tin selenide (R-3m), keeping the GeSe lattice; LDA; calculated band gap: 0.0 eV; vs observed: unstrained SnSe (orthorhombic (GeS-type, Pnma)): band gap = 0.89 eV (single crystal, 300 K, optical absorption)
ScAu<sub>4</sub>Sn (F-43m); LDA (VWN); N(E) within ~0.4 eV of E<sub>F</sub>: 0.577 states/eV per atom
BaCaIrAgN (Imma), (001) in-plane biaxial strain of -1%; HISS+SOC; volume: 22 Å^3/atom
CdTiSeO<sub>6</sub> (P312); PET-OMAD-S+D3(BJ) (machine-learned potential); second-order elastic constant C<sub>44</sub>: 37.20 GPa; Voigt-Reuss-Hill Poisson ratio ν<sub>VRH</sub>: 0.329; polycrystalline longitudinal sound velocity: 6.090 km s⁻¹; aggregate shear-wave velocity V<sub>S</sub>: 3.078 km s⁻¹; Debye temperature from elastic constants: 458.0 K
tungsten diboride (Cmmm); MACE-MPA-0 (machine-learned potential); highest Γ-point phonon frequency of the simulation cell: 870.7 cm^-1
Zr<sub>4</sub>GaO<sub>2</sub>S (P-6m2), keeping the Zr<sub>4</sub>GaN<sub>2</sub>S lattice; AM05; N(E) within ~0.2 eV of E<sub>F</sub>: 0.840 states/eV per atom
RhAl<sub>3</sub> (Pm-3m); LDA; N(E) within ~0.2 eV of E<sub>F</sub>: 0.297 states/eV per atom; Fermi velocity averaged over the Fermi surface: 6.497 10⁵ m/s
Ti<sub>3</sub>Zn<sub>2</sub>Al (Cmmm); LDA (remark: doubtful: it includes the strain energy of another functional's geometry); formation energy from the elements: -0.3 eV atom⁻¹
BaYAg4 (C2/m); HSE06; volume: 26 Å^3/atom
GaSn<sub>3</sub>C<sub>3</sub>N (Pm); HSE06; lowest zone-centre optic mode frequency (negative when imaginary): 103.0 cm^-1
Ga<sub>3</sub>BP<sub>4</sub> (Pmm2); GFN1-xTB (tight binding) (remark: without LO-TO splitting); maximum zone-center phonon frequency (no LO-TO splitting): 551 cm^-1
LaFBr<sub>2</sub> (P6<sub>3</sub>/mmc), under uniaxial strain of -1.5% in the [11-20] direction; r2SCAN+D3(BJ); E<sub>strain</sub>: 1.442 meV/atom; longitudinal stress in uniaxial tension (+) or compression (−): -1.152 GPa